Relaxed structures from a DFT study of Ag on Si's site in Si2CN4 (Aea2)

They can include metastable forms and reference structures, such as a clean host or a free molecule. Learned potentials proposed many of the starting structures, and made any amorphous part.

A periodic cell (AgC12N48Si23, charge -3), relaxed in r2SCAN with forces of up to 0.12 eV/Å left:
84
Lattice="10.9346 0 0 5.4673 -6.963 -7.2743 5.4673 6.963 -7.2743" pbc="T T T"
C 16.372 0.071 -14.389
C 10.779 -0.275 -13.653
N 10.539 0.732 -13.044
N 19.327 -1.214 -11.883
N 13.81 -1.104 -11.938
C 19.062 -0.036 -11.907
N 18.719 1.118 -11.856
C 13.651 0.091 -11.816
N 13.504 1.272 -11.623
Si 7.686 -4.209 -9.763
Si 13.191 -4.067 -9.719
Si 15.954 -2.886 -9.708
Si 10.407 -2.802 -9.741
Si 16.933 2.784 -9.729
Si 11.492 2.879 -9.75
Si 8.711 4.082 -9.706
Si 14.254 4.193 -9.698
N 10.705 -1.14 -9.563
C 10.934 0.046 -9.553
C 16.441 -0.041 -9.495
N 11.155 1.231 -9.474
N 16.488 1.171 -9.488
N 16.386 -1.24 -9.446
N 17.077 -3.996 -9.226
N 11.671 -3.707 -8.98
N 8.919 -3.229 -8.996
N 14.395 -3.112 -8.981
N 7.523 3.075 -8.957
N 12.996 3.253 -8.971
N 10.242 3.785 -8.959
N 15.754 3.77 -8.956
Ag 5.653 -4.851 -7.3
Si 11.515 -4.065 -7.301
Si 8.74 -2.909 -7.293
Si 14.215 -2.699 -7.289
N 13.401 -1.16 -7.312
Si 7.709 2.751 -7.276
Si 13.14 2.871 -7.302
Si 15.955 4.106 -7.273
Si 10.396 4.189 -7.304
C 13.448 0.037 -7.189
N 11.078 -5.7 -7.095
N 8.373 -1.231 -7.127
C 8.291 -0.037 -7.087
N 10.73 5.839 -7.088
N 8.235 1.175 -6.991
N 13.469 1.239 -7.023
N 5.603 5.613 -6.948
N 13.038 -3.791 -6.551
N 10.343 -3.06 -6.565
N 6.166 2.996 -6.551
N 8.877 3.824 -6.562
N 14.398 3.792 -6.573
N 7.709 -3.905 -6.512
N 15.648 -2.688 -6.491
N 11.638 3.27 -6.544
Si 13.144 -4.175 -4.878
Si 7.686 -4.08 -4.89
Si 10.43 -2.765 -4.869
Si 4.904 -2.728 -4.865
Si 6.058 2.784 -4.852
Si 11.485 2.892 -4.859
Si 14.25 4.131 -4.901
Si 8.746 4.238 -4.888
C 10.934 0.062 -4.659
N 11.032 1.262 -4.703
N 10.826 -1.138 -4.565
N 5.799 1.167 -4.466
C 5.448 0.013 -4.373
N 5.111 -1.13 -4.2
N 13.056 3.139 -4.195
N 10.266 3.897 -4.167
N 11.635 -3.755 -4.12
N 6.185 -3.653 -4.116
N 3.435 -3.286 -4.077
N 8.925 -3.097 -4.095
N 7.559 3.238 -4.126
N 4.825 3.767 -4.144
N 2.768 1.127 -2.373
C 2.766 -0.074 -2.277
C 8.269 0.06 -2.178
N 8.054 1.245 -2.203
N 2.775 -1.279 -2.144
N 8.47 -1.129 -2.099

A periodic cell (AgC12N48Si23, charge -1), relaxed in r2SCAN with forces of up to 0.21 eV/Å left:
84
Lattice="10.9346 0 0 5.4673 -6.963 -7.2743 5.4673 6.963 -7.2743" pbc="T T T"
C 16.356 0.049 -14.36
C 10.852 -0.146 -13.703
N 10.793 0.943 -13.154
N 13.778 -1.16 -11.98
N 19.364 -1.168 -11.864
C 19.083 0.006 -11.899
N 18.771 1.167 -11.873
C 13.656 0.028 -11.8
N 13.53 1.206 -11.562
Si 7.714 -4.15 -9.755
Si 13.176 -4.089 -9.723
Si 10.429 -2.778 -9.733
Si 15.902 -2.772 -9.715
Si 11.501 2.875 -9.738
Si 16.943 2.854 -9.737
Si 8.737 4.112 -9.717
Si 14.242 4.195 -9.723
N 10.741 -1.134 -9.501
C 10.944 0.056 -9.507
C 16.384 0.052 -9.495
N 16.474 1.255 -9.49
N 16.286 -1.146 -9.443
N 11.136 1.245 -9.443
N 17.116 -3.805 -9.134
N 11.662 -3.724 -8.982
N 8.934 -3.199 -8.99
N 14.374 -3.107 -8.987
N 7.533 3.125 -8.965
N 13.012 3.244 -8.97
N 10.267 3.819 -8.97
N 15.762 3.848 -8.963
Ag 5.841 -4.713 -7.383
Si 11.492 -4.097 -7.308
Si 8.736 -2.909 -7.294
Si 14.2 -2.735 -7.296
Si 7.692 2.743 -7.294
Si 13.156 2.876 -7.298
Si 15.927 4.133 -7.28
Si 10.401 4.176 -7.298
N 13.58 -1.148 -7.167
N 11.071 -5.723 -7.089
C 8.163 -0.091 -7.063
C 13.563 0.054 -7.109
N 8.237 -1.295 -7.028
N 8.082 1.117 -7.038
N 13.527 1.258 -6.997
N 5.461 5.716 -6.951
N 10.7 5.821 -7.029
N 13.009 -3.78 -6.564
N 10.316 -3.081 -6.57
N 6.168 3.089 -6.55
N 8.896 3.75 -6.558
N 14.39 3.83 -6.559
N 7.788 -4.066 -6.532
N 15.67 -2.931 -6.537
N 11.649 3.254 -6.548
Si 7.714 -4.173 -4.857
Si 13.14 -4.135 -4.885
Si 4.933 -2.802 -4.885
Si 10.418 -2.756 -4.882
Si 6.037 2.801 -4.857
Si 11.486 2.891 -4.871
Si 8.745 4.184 -4.896
Si 14.248 4.175 -4.885
C 10.919 0.074 -4.653
N 10.756 -1.119 -4.609
N 11.069 1.27 -4.636
N 5.159 -1.157 -4.462
C 5.436 0.011 -4.527
N 5.7 1.191 -4.509
N 13.04 3.183 -4.164
N 6.208 -3.699 -4.125
N 11.647 -3.701 -4.125
N 3.449 -3.256 -4.092
N 8.923 -3.142 -4.115
N 7.553 3.197 -4.131
N 4.826 3.806 -4.138
N 10.271 3.884 -4.144
C 2.724 -0.033 -2.252
N 2.61 1.168 -2.252
N 2.82 -1.235 -2.196
N 8.408 -1.135 -2.19
C 8.247 0.058 -2.196
N 8.092 1.254 -2.136

A periodic cell (AgC12N48Si23, charge -1, atomic moments summing to 1.5 μB), relaxed in r2SCAN with forces of up to 0.17 eV/Å left:
84
Lattice="10.9346 0 0 5.4673 -6.963 -7.2743 5.4673 6.963 -7.2743" pbc="T T T"
C 16.368 0.032 -14.355
C 10.757 -0.183 -13.72
N 10.617 0.89 -13.166
N 13.751 -1.161 -11.976
N 19.367 -1.185 -11.885
C 19.079 -0.013 -11.89
C 13.654 0.033 -11.835
N 18.753 1.144 -11.833
N 13.553 1.221 -11.634
Si 7.701 -4.156 -9.766
Si 13.182 -4.11 -9.719
Si 10.429 -2.803 -9.738
Si 15.918 -2.806 -9.725
Si 11.496 2.849 -9.728
Si 16.941 2.832 -9.735
Si 8.732 4.114 -9.714
Si 14.236 4.177 -9.705
N 10.775 -1.166 -9.495
C 10.954 0.027 -9.511
C 16.391 0.027 -9.487
N 11.128 1.219 -9.457
N 16.509 1.228 -9.465
N 16.261 -1.168 -9.446
N 17.111 -3.838 -9.163
N 11.66 -3.751 -8.981
N 8.925 -3.194 -8.996
N 14.385 -3.137 -8.975
N 7.527 3.134 -8.967
N 13.008 3.208 -8.967
N 10.262 3.796 -8.972
N 15.752 3.813 -8.965
Ag 5.818 -4.681 -7.305
Si 11.494 -4.12 -7.305
Si 8.739 -2.871 -7.312
Si 14.201 -2.765 -7.295
Si 7.696 2.763 -7.298
Si 13.152 2.852 -7.293
Si 15.928 4.121 -7.285
Si 10.404 4.163 -7.302
N 11.063 -5.736 -7.066
N 13.597 -1.182 -7.118
C 8.201 -0.057 -7.078
C 13.568 0.022 -7.09
N 8.273 -1.261 -7.044
N 8.132 1.149 -7.049
N 13.507 1.225 -7.008
N 5.469 5.694 -6.985
N 10.731 5.802 -7.041
N 13.016 -3.811 -6.555
N 10.299 -3.114 -6.566
N 6.17 3.076 -6.555
N 8.893 3.772 -6.563
N 14.393 3.799 -6.565
N 7.736 -3.979 -6.52
N 15.696 -2.889 -6.522
N 11.641 3.229 -6.55
Si 13.137 -4.162 -4.872
Si 4.934 -2.796 -4.852
Si 10.416 -2.765 -4.877
Si 6.045 2.794 -4.865
Si 11.484 2.882 -4.866
Si 8.739 4.186 -4.898
Si 14.252 4.153 -4.892
Si 7.71 -4.144 -4.838
C 10.921 0.065 -4.654
N 10.773 -1.132 -4.625
N 11.056 1.262 -4.627
C 5.451 0.001 -4.507
N 5.716 1.177 -4.531
N 5.177 -1.168 -4.404
N 13.046 3.164 -4.183
N 10.264 3.887 -4.159
N 6.197 -3.716 -4.115
N 11.637 -3.723 -4.126
N 3.444 -3.262 -4.092
N 8.918 -3.13 -4.103
N 7.554 3.194 -4.124
N 4.83 3.783 -4.141
C 2.753 -0.028 -2.255
N 2.66 1.173 -2.26
N 2.844 -1.232 -2.196
C 8.243 0.033 -2.185
N 8.101 1.23 -2.164
N 8.381 -1.165 -2.143

A periodic cell (AgC12N48Si23, charge +1), relaxed in r2SCAN with forces of up to 0.27 eV/Å left:
84
Lattice="10.9346 0 0 5.4673 -6.963 -7.2743 5.4673 6.963 -7.2743" pbc="T T T"
C 16.286 0.097 -14.286
N 19.314 -1.231 -11.952
C 19.129 -0.038 -11.951
N 13.592 -1.201 -11.879
N 18.942 1.153 -11.906
C 13.682 -0.012 -11.659
N 13.739 1.168 -11.388
Si 15.659 -2.592 -9.773
Si 8.806 4.179 -9.817
Si 13.074 -4.171 -9.725
Si 10.349 -2.857 -9.706
Si 11.481 2.794 -9.723
Si 17.004 2.908 -9.747
Si 7.568 -4.12 -9.618
Si 14.231 4.178 -9.638
N 10.684 -1.207 -9.513
C 10.87 -0.012 -9.495
C 16.378 0.122 -9.48
N 16.732 1.259 -9.525
N 16.029 -1.032 -9.364
N 11.043 1.183 -9.427
N 11.571 -3.822 -8.957
N 14.2 -3.057 -9.039
N 7.569 3.274 -8.989
N 10.283 3.841 -8.998
N 8.844 -3.231 -8.901
N 12.985 3.173 -8.944
N 15.737 3.737 -8.908
N 16.871 -3.556 -8.842
N 5.806 -3.712 -7.549
Si 14.123 -2.753 -7.369
Si 11.483 -4.094 -7.254
Si 7.708 2.744 -7.338
Si 13.021 2.79 -7.271
Si 10.345 4.224 -7.308
Si 8.809 -2.891 -7.177
N 8.136 1.117 -7.191
Si 15.82 3.866 -7.225
C 8.187 -0.091 -7.097
N 10.581 5.879 -7.075
N 8.22 -1.294 -6.964
C 13.535 -0.017 -6.99
N 13.18 1.128 -7.006
Ag 6.939 -5.806 -6.928
N 11.028 -5.682 -6.89
N 13.883 -1.173 -6.902
N 5.226 5.533 -6.872
N 15.769 -3.218 -6.803
C 5.811 6.539 -6.836
N 13.06 -3.823 -6.579
N 8.838 3.784 -6.555
N 10.435 -2.933 -6.545
N 6.161 2.98 -6.54
N 11.57 3.307 -6.507
N 14.317 3.586 -6.475
N 8.023 -4.101 -6.366
Si 5.104 -2.965 -4.975
Si 13.193 -4.165 -4.898
N 5.498 -1.331 -4.933
Si 8.615 4.17 -4.894
Si 10.482 -2.68 -4.837
C 5.549 -0.139 -4.756
Si 5.968 2.677 -4.842
Si 11.366 2.928 -4.839
Si 14.155 4.079 -4.825
Si 7.899 -4.215 -4.734
C 10.861 0.135 -4.561
N 10.875 1.343 -4.583
N 10.833 -1.065 -4.461
N 5.598 1.05 -4.54
N 3.562 -3.249 -4.216
N 6.274 -3.876 -4.137
N 11.72 -3.668 -4.129
N 7.479 3.099 -4.135
N 4.732 3.666 -4.099
N 10.163 3.946 -4.134
N 8.996 -3.084 -4.022
N 12.862 3.236 -4.009
N 2.974 -1.107 -2.472
C 2.602 0.027 -2.325
C 8.243 0.019 -2.081
N 2.192 1.162 -2.111
N 8.105 1.219 -2.095
N 8.394 -1.175 -1.991

A periodic cell (AgC12N48Si23, charge +3), relaxed in r2SCAN with forces of up to 0.20 eV/Å left:
84
Lattice="10.9346 0 0 5.4673 -6.963 -7.2743 5.4673 6.963 -7.2743" pbc="T T T"
C 16.362 0.075 -14.229
C 11.149 -0.041 -13.968
N 19.054 1.323 -12.004
C 19.21 0.139 -11.909
N 19.414 -1.048 -11.769
N 13.5 1.031 -11.658
C 13.831 -0.092 -11.479
N 14.191 -1.289 -11.287
N 11.593 3.072 -11.32
Si 15.328 -2.172 -10.062
Si 16.917 2.894 -9.692
Si 14.174 4.214 -9.665
Si 13.113 -4.076 -9.642
Si 10.431 -2.7 -9.594
N 10.879 -1.112 -9.649
Si 11.441 2.872 -9.608
Si 8.698 4.159 -9.632
N 16.474 -1.161 -9.415
C 10.967 0.079 -9.448
C 16.506 0.068 -9.43
N 16.528 1.261 -9.398
N 11.084 1.254 -9.233
N 14.333 -3.023 -8.957
N 11.606 -3.721 -8.897
N 8.89 -3.165 -8.941
N 7.481 3.173 -8.904
N 12.963 3.26 -8.906
N 10.221 3.861 -8.899
N 15.716 3.88 -8.925
Si 8.582 -2.925 -7.269
Si 14.26 -2.677 -7.256
Si 15.861 4.127 -7.256
Si 11.472 -4.091 -7.229
Si 7.613 2.746 -7.246
Si 13.099 2.946 -7.234
Si 10.342 4.238 -7.232
N 8.166 -1.299 -7.009
N 13.956 -1.023 -7.047
C 8.062 -0.094 -7.014
C 13.75 0.164 -6.984
N 7.957 1.114 -6.963
N 11.244 -5.734 -6.942
N 13.549 1.351 -6.893
N 5.416 5.804 -6.896
N 10.541 5.884 -6.9
Ag 5.56 -4.913 -6.704
N 7.607 -4.087 -6.459
N 12.961 -3.575 -6.505
N 10.133 -3.241 -6.497
N 6.089 3.157 -6.46
N 11.6 3.334 -6.483
N 8.794 3.806 -6.522
N 14.328 3.972 -6.528
N 15.726 -3.041 -6.438
Si 8.671 4.044 -4.863
Si 14.1 4.316 -4.878
Si 7.666 -4.23 -4.754
Si 13.137 -4.004 -4.844
Si 4.957 -2.807 -4.759
Si 10.338 -2.809 -4.83
C 10.894 0.012 -4.802
N 11.164 1.184 -4.837
Si 5.915 2.749 -4.791
Si 11.437 2.841 -4.838
N 10.624 -1.16 -4.712
C 5.53 -0.058 -4.475
N 5.632 1.138 -4.547
N 5.429 -1.245 -4.322
N 11.61 -3.716 -4.086
N 7.39 3.249 -4.054
N 12.948 3.256 -4.142
N 10.17 3.705 -4.074
N 8.87 -3.241 -4.03
N 3.411 -3.103 -4.031
N 4.548 3.573 -3.932
Si 3.091 2.722 -2.949
N 3.204 1.121 -2.62
C 3.016 -0.044 -2.355
N 8.344 -1.111 -2.197
C 8.176 0.08 -2.174
N 10.931 0.689 -2.14
N 8.05 1.282 -2.089
N 2.788 -1.182 -2.042
N 11.34 1.703 -1.939

A periodic cell (AgC12N48Si23, charge +3, atomic moments summing to 1.5 μB), relaxed in r2SCAN with forces of up to 0.22 eV/Å left:
84
Lattice="10.9346 0 0 5.4673 -6.963 -7.2743 5.4673 6.963 -7.2743" pbc="T T T"
C 16.387 0.066 -14.235
C 11.043 -0.099 -13.941
N 19.059 1.326 -11.996
C 19.211 0.141 -11.904
N 19.414 -1.048 -11.768
N 13.498 1.047 -11.71
C 13.832 -0.072 -11.503
N 14.192 -1.264 -11.291
N 11.577 3.066 -11.327
Si 15.321 -2.171 -10.072
Si 13.129 -4.076 -9.65
N 10.904 -1.123 -9.685
Si 16.909 2.881 -9.695
Si 14.159 4.212 -9.666
Si 10.448 -2.711 -9.606
Si 11.424 2.856 -9.609
Si 8.686 4.163 -9.623
C 10.975 0.066 -9.463
N 16.482 -1.176 -9.419
C 16.511 0.053 -9.434
N 16.526 1.246 -9.404
N 11.074 1.239 -9.228
N 16.884 -5.106 -9.142
N 14.318 -2.998 -8.962
N 11.619 -3.733 -8.904
N 8.911 -3.172 -8.944
N 7.472 3.165 -8.907
N 12.943 3.257 -8.911
N 15.695 3.849 -8.931
N 10.214 3.857 -8.901
Si 8.623 -2.906 -7.272
Si 14.247 -2.663 -7.262
Si 15.84 4.081 -7.26
Si 11.48 -4.102 -7.237
Si 7.609 2.752 -7.246
Si 13.072 2.941 -7.236
Si 10.329 4.241 -7.232
N 14.01 -1.005 -7.051
N 11.299 -5.752 -6.954
N 8.228 -1.274 -7.033
C 8.097 -0.074 -7.016
C 13.757 0.173 -6.991
N 7.97 1.13 -6.948
N 13.525 1.35 -6.885
N 5.395 5.737 -6.897
N 10.543 5.883 -6.899
Ag 5.388 -5.045 -6.585
N 7.589 -4.012 -6.457
N 12.97 -3.575 -6.507
N 10.166 -3.236 -6.507
N 6.077 3.124 -6.466
N 11.575 3.319 -6.484
N 8.779 3.823 -6.52
N 14.306 3.952 -6.533
N 15.7 -3.075 -6.433
Si 8.666 4.064 -4.86
Si 14.088 4.313 -4.887
Si 7.659 -4.211 -4.763
Si 13.134 -4.001 -4.84
Si 4.94 -2.811 -4.755
Si 10.338 -2.815 -4.84
C 10.886 0.004 -4.761
N 11.147 1.179 -4.804
Si 5.913 2.749 -4.793
Si 11.431 2.833 -4.833
N 10.627 -1.17 -4.665
C 5.557 -0.063 -4.503
N 5.655 1.133 -4.53
N 5.475 -1.258 -4.403
N 11.604 -3.731 -4.09
N 7.385 3.259 -4.059
N 12.945 3.254 -4.137
N 10.166 3.713 -4.088
N 8.863 -3.231 -4.032
N 3.401 -3.093 -4.024
N 4.54 3.566 -3.942
Si 3.092 2.717 -2.948
N 3.23 1.113 -2.64
C 3.021 -0.044 -2.356
N 8.344 -1.111 -2.186
C 8.205 0.085 -2.173
N 10.985 0.855 -2.088
N 8.099 1.29 -2.101
N 2.785 -1.177 -2.027

A periodic cell (AgC12N48Si23, charge -2, atomic moments summing to 0.8 μB), relaxed in r2SCAN with forces of up to 0.18 eV/Å left:
84
Lattice="10.9346 0 0 5.4673 -6.963 -7.2743 5.4673 6.963 -7.2743" pbc="T T T"
C 16.367 0.06 -14.377
C 10.803 -0.224 -13.686
N 10.638 0.839 -13.135
N 19.36 -1.203 -11.884
N 13.818 -1.136 -11.941
C 19.077 -0.03 -11.906
N 18.744 1.126 -11.863
C 13.66 0.056 -11.807
N 13.507 1.235 -11.604
Si 7.717 -4.193 -9.769
Si 11.49 2.874 -9.752
Si 13.187 -4.078 -9.715
Si 10.415 -2.795 -9.734
Si 15.935 -2.845 -9.709
Si 16.931 2.8 -9.734
Si 8.715 4.086 -9.706
Si 14.246 4.187 -9.707
N 10.71 -1.139 -9.54
C 10.932 0.048 -9.533
C 16.421 -0.015 -9.493
N 11.144 1.234 -9.46
N 16.472 1.193 -9.489
N 16.363 -1.216 -9.44
N 17.11 -3.922 -9.183
N 11.667 -3.715 -8.98
N 8.921 -3.216 -8.988
N 14.4 -3.133 -8.97
N 7.521 3.084 -8.961
N 12.994 3.246 -8.974
N 10.251 3.797 -8.968
N 15.757 3.797 -8.962
Ag 5.796 -4.768 -7.34
Si 11.501 -4.078 -7.303
Si 8.732 -2.909 -7.292
Si 14.204 -2.717 -7.283
N 13.466 -1.156 -7.272
Si 7.708 2.745 -7.283
Si 13.151 2.869 -7.305
Si 15.943 4.106 -7.279
Si 10.393 4.184 -7.307
C 13.495 0.042 -7.165
N 11.071 -5.71 -7.088
N 8.287 -1.264 -7.088
C 8.228 -0.063 -7.072
N 10.724 5.829 -7.068
N 8.18 1.147 -6.997
N 13.501 1.245 -7.013
N 5.545 5.648 -6.95
N 10.32 -3.075 -6.561
N 6.17 3.028 -6.555
N 11.643 3.262 -6.56
N 8.882 3.801 -6.555
N 14.394 3.809 -6.57
N 7.728 -3.978 -6.513
N 13.018 -3.791 -6.547
N 15.65 -2.801 -6.499
Si 13.134 -4.169 -4.874
Si 7.687 -4.126 -4.862
Si 10.419 -2.761 -4.87
Si 4.898 -2.748 -4.864
Si 6.048 2.789 -4.857
Si 11.485 2.887 -4.883
Si 14.251 4.137 -4.897
Si 8.75 4.204 -4.882
C 10.934 0.063 -4.655
N 11.047 1.262 -4.681
N 10.811 -1.135 -4.573
N 5.783 1.172 -4.489
C 5.448 0.013 -4.422
N 5.117 -1.135 -4.273
N 13.04 3.155 -4.184
N 10.277 3.879 -4.152
N 6.182 -3.671 -4.127
N 11.626 -3.745 -4.123
N 3.426 -3.277 -4.079
N 8.911 -3.111 -4.107
N 7.553 3.218 -4.123
N 4.825 3.776 -4.136
C 2.752 -0.068 -2.268
N 2.732 1.135 -2.342
C 8.258 0.052 -2.185
N 8.062 1.241 -2.185
N 2.773 -1.272 -2.148
N 8.452 -1.138 -2.123

A periodic cell (AgC12N48Si23, atomic moments summing to 0.7 μB), relaxed in r2SCAN with forces of up to 0.21 eV/Å left:
84
Lattice="10.9346 0 0 5.4673 -6.963 -7.2743 5.4673 6.963 -7.2743" pbc="T T T"
C 16.361 0.028 -14.353
C 10.807 -0.119 -13.717
N 10.743 0.98 -13.175
N 13.771 -1.17 -11.998
N 19.363 -1.173 -11.856
C 19.079 -0.001 -11.891
N 18.768 1.16 -11.868
C 13.667 0.02 -11.84
N 13.556 1.206 -11.627
Si 7.717 -4.156 -9.762
Si 13.178 -4.102 -9.723
Si 10.436 -2.785 -9.736
Si 15.905 -2.76 -9.728
Si 11.503 2.86 -9.726
Si 16.939 2.855 -9.734
Si 8.739 4.112 -9.719
Si 14.239 4.197 -9.709
N 10.756 -1.149 -9.482
C 10.951 0.042 -9.5
C 16.375 0.057 -9.49
N 16.459 1.26 -9.485
N 16.28 -1.142 -9.435
N 11.141 1.232 -9.447
N 17.12 -3.793 -9.138
N 11.661 -3.737 -8.98
N 8.931 -3.194 -8.996
N 14.382 -3.12 -8.985
N 7.534 3.126 -8.975
N 13.017 3.225 -8.967
N 10.269 3.812 -8.976
N 15.763 3.857 -8.96
Ag 5.842 -4.676 -7.37
Si 11.49 -4.128 -7.313
Si 8.739 -2.86 -7.32
Si 14.198 -2.759 -7.306
Si 7.688 2.756 -7.304
Si 13.16 2.866 -7.293
Si 15.922 4.134 -7.278
Si 10.404 4.162 -7.301
N 11.072 -5.742 -7.076
N 13.671 -1.162 -7.099
C 8.136 -0.081 -7.063
C 13.621 0.043 -7.077
N 8.203 -1.288 -7.018
N 8.06 1.123 -7.044
N 13.545 1.244 -6.998
N 10.704 5.802 -7.026
N 5.411 5.737 -6.938
N 13.006 -3.784 -6.564
N 10.279 -3.132 -6.563
N 6.173 3.109 -6.551
N 11.648 3.232 -6.551
N 8.9 3.74 -6.562
N 14.39 3.822 -6.556
N 7.762 -4.034 -6.536
N 15.709 -2.95 -6.546
Si 13.134 -4.146 -4.881
Si 4.939 -2.813 -4.861
Si 10.414 -2.763 -4.875
Si 6.037 2.805 -4.863
Si 11.484 2.878 -4.872
Si 8.744 4.17 -4.903
Si 14.248 4.171 -4.882
Si 7.72 -4.166 -4.82
N 10.758 -1.128 -4.651
C 10.916 0.067 -4.667
C 5.438 0.005 -4.565
N 5.694 1.184 -4.551
N 11.061 1.262 -4.625
N 5.163 -1.166 -4.506
N 13.041 3.168 -4.168
N 6.209 -3.711 -4.12
N 11.643 -3.706 -4.124
N 3.448 -3.258 -4.1
N 8.919 -3.138 -4.105
N 7.553 3.19 -4.129
N 4.827 3.799 -4.137
N 10.272 3.884 -4.149
N 2.821 -1.234 -2.204
N 8.39 -1.144 -2.175
C 2.717 -0.033 -2.238
C 8.243 0.051 -2.187
N 2.592 1.168 -2.209
N 8.099 1.248 -2.132

A periodic cell (AgC12N48Si23, atomic moments summing to 2.3 μB), relaxed in r2SCAN with forces of up to 0.11 eV/Å left:
84
Lattice="10.9346 0 0 5.4673 -6.963 -7.2743 5.4673 6.963 -7.2743" pbc="T T T"
C 16.374 0.04 -14.355
C 10.771 -0.203 -13.774
N 10.582 0.9 -13.291
N 13.763 -1.15 -11.972
N 19.357 -1.171 -11.892
C 19.074 0.002 -11.896
C 13.654 0.044 -11.835
N 18.765 1.163 -11.842
N 13.532 1.23 -11.638
Si 7.719 -4.161 -9.777
Si 13.179 -4.099 -9.722
Si 10.434 -2.783 -9.74
Si 15.894 -2.766 -9.737
Si 16.951 2.841 -9.744
Si 11.494 2.863 -9.73
Si 8.736 4.111 -9.714
Si 14.24 4.195 -9.701
N 10.737 -1.146 -9.475
C 10.937 0.044 -9.501
C 16.416 0.032 -9.486
N 11.126 1.234 -9.463
N 16.519 1.23 -9.498
N 16.296 -1.165 -9.413
N 17.128 -3.773 -9.139
N 11.664 -3.73 -8.98
N 8.93 -3.207 -8.999
N 14.39 -3.13 -8.975
N 7.53 3.134 -8.966
N 13.005 3.231 -8.971
N 10.264 3.812 -8.971
N 15.753 3.802 -8.965
Ag 5.846 -4.636 -7.329
Si 11.504 -4.115 -7.308
Si 8.755 -2.856 -7.317
Si 14.205 -2.742 -7.295
Si 7.704 2.765 -7.297
Si 13.143 2.864 -7.299
Si 15.919 4.073 -7.29
Si 10.403 4.177 -7.301
N 11.081 -5.73 -7.076
N 8.281 -1.256 -7.058
N 13.606 -1.163 -7.132
C 8.195 -0.054 -7.076
C 13.572 0.041 -7.1
N 8.11 1.15 -7.033
N 13.508 1.243 -7.015
N 5.497 5.669 -7.009
N 10.722 5.813 -7.031
N 13.027 -3.793 -6.562
N 10.301 -3.114 -6.567
N 8.893 3.777 -6.561
N 14.39 3.808 -6.566
N 7.762 -3.971 -6.512
N 15.707 -2.855 -6.522
N 6.178 3.086 -6.542
N 11.638 3.238 -6.549
Si 13.14 -4.144 -4.878
Si 10.422 -2.752 -4.88
Si 11.484 2.888 -4.871
Si 8.742 4.195 -4.899
Si 14.249 4.171 -4.892
Si 7.721 -4.127 -4.823
Si 4.935 -2.776 -4.845
Si 6.045 2.806 -4.848
N 10.781 -1.117 -4.653
C 10.921 0.08 -4.652
N 11.051 1.278 -4.588
C 5.441 0.017 -4.498
N 5.698 1.195 -4.522
N 5.169 -1.151 -4.394
N 13.048 3.171 -4.18
N 10.27 3.898 -4.156
N 6.198 -3.708 -4.122
N 11.643 -3.705 -4.127
N 3.446 -3.251 -4.093
N 8.926 -3.112 -4.098
N 7.558 3.205 -4.126
N 4.829 3.808 -4.144
N 2.833 -1.232 -2.189
C 2.698 -0.037 -2.236
C 8.261 0.051 -2.172
N 2.547 1.161 -2.22
N 8.094 1.245 -2.154
N 8.437 -1.141 -2.121

A periodic cell (AgC12N48Si23, charge +2, atomic moments summing to 0.8 μB), relaxed in r2SCAN with forces of up to 0.25 eV/Å left:
84
Lattice="10.9346 0 0 5.4673 -6.963 -7.2743 5.4673 6.963 -7.2743" pbc="T T T"
C 16.305 0.066 -14.291
C 11.245 -0.384 -14.124
N 19.301 -1.229 -11.959
C 19.131 -0.034 -11.957
N 13.626 -1.2 -11.893
N 18.966 1.161 -11.912
C 13.699 -0.009 -11.706
N 13.743 1.184 -11.483
Si 15.678 -2.617 -9.761
Si 8.789 4.189 -9.806
Si 13.079 -4.175 -9.723
Si 10.36 -2.847 -9.721
Si 11.468 2.792 -9.734
Si 16.992 2.893 -9.742
Si 7.583 -4.117 -9.627
Si 14.212 4.176 -9.64
N 10.705 -1.209 -9.489
C 10.877 -0.013 -9.499
C 16.402 0.099 -9.467
N 11.039 1.183 -9.451
N 16.745 1.24 -9.508
N 16.063 -1.059 -9.354
N 11.568 -3.822 -8.962
N 14.218 -3.078 -9.023
N 12.972 3.164 -8.963
N 7.552 3.29 -8.987
N 10.273 3.829 -9.009
N 8.844 -3.204 -8.921
N 15.72 3.733 -8.922
N 16.916 -3.549 -8.803
N 5.861 -3.642 -7.503
Si 14.12 -2.762 -7.36
Si 11.476 -4.132 -7.271
Si 7.699 2.784 -7.335
Si 13.028 2.779 -7.288
Si 10.356 4.2 -7.317
Si 8.804 -2.808 -7.239
N 8.128 1.148 -7.196
Si 15.807 3.877 -7.24
C 8.175 -0.051 -7.105
N 10.615 5.848 -7.072
N 8.206 -1.258 -6.968
C 13.561 -0.025 -6.995
N 13.203 1.118 -7.023
Ag 6.894 -5.752 -6.949
N 11.026 -5.708 -6.897
N 13.915 -1.18 -6.897
N 5.225 5.559 -6.897
N 15.793 -3.209 -6.774
N 13.038 -3.821 -6.576
N 8.847 3.797 -6.553
N 10.363 -3.024 -6.529
N 6.155 3.006 -6.545
N 11.574 3.277 -6.515
N 14.31 3.595 -6.477
N 7.978 -4.059 -6.41
Si 13.181 -4.165 -4.893
Si 5.064 -2.915 -4.949
N 5.512 -1.304 -4.888
Si 8.629 4.155 -4.888
Si 10.467 -2.702 -4.826
Si 5.969 2.704 -4.849
Si 11.369 2.908 -4.846
Si 14.148 4.083 -4.825
Si 7.857 -4.199 -4.707
C 5.55 -0.107 -4.731
C 10.87 0.115 -4.584
N 10.889 1.321 -4.571
N 10.843 -1.089 -4.525
N 5.593 1.082 -4.533
N 6.238 -3.876 -4.167
N 3.534 -3.224 -4.207
N 11.696 -3.696 -4.131
N 7.476 3.111 -4.127
N 4.736 3.689 -4.11
N 10.174 3.922 -4.125
N 8.966 -3.08 -4.039
N 12.86 3.225 -4.012
N 2.974 -1.093 -2.444
C 2.61 0.039 -2.292
C 8.24 0.015 -2.085
N 2.207 1.177 -2.063
N 8.098 1.214 -2.099
N 8.397 -1.178 -1.994
